Mg2CdZn3O6 (C2) / SevenNet-0 (machine-learned potential) / bulk elastic modulus: 118 GPa
3R-MoS2 (R3m), sheet, 3 layers / PBE+D3(BJ) (remark: doubtful) / E_vac − E_CBM: 4.32 eV; vs measured: MoS2 (P63/mmc): electron affinity 4 eV
lutetium fluoride (P-3m1), (11-20) surface plane, 3.9 Å thick film / GGA-PBE / mean nearest-neighbour (NN) spacing: 2.161 Å / height difference between the highest and lowest nuclei in the film: 2.681 Å / shortest interatomic distance d_min: 2.158 Å
Ba2TiNbO6 (P4/mmm) / GGA-PBEsol / formation energy from the elements: -3.33 eV atom⁻¹
3R-molybdenum diselenide (R3m) / rVV10 / conduction-band effective mass: 0.65 mₑ; vs measured: MoSe2 (1H monolayer, P63/mmc): electron mass 0.8 m_e (monolayer, temperature dependence of Shubnikov-de Haas oscillation amplitude)
Hf2Sn2S3Te3Se2 (Pm) / r2SCAN+rVV10 (remark: doubtful: it includes the strain energy of another functional's geometry) / formation energy from the elements: -0.85 eV atom⁻¹
BiGaO3 (R3c), (11-20) surface plane, 11.0 Å thick film / GGA-PBEsol / mean nearest-neighbour (NN) spacing: 1.954 Å / height difference between the highest and lowest nuclei in the film: 10.51 Å / shortest interatomic distance d_min: 1.806 Å
silica (Pna2_1), (100) surface plane, 5.1 Å thick film / MACE-MPA-0 (machine-learned potential) / E_surf: 0.69 J/m^2; vs measured: SiO2 (phase not stated): mean surface energy 0.287 J/m²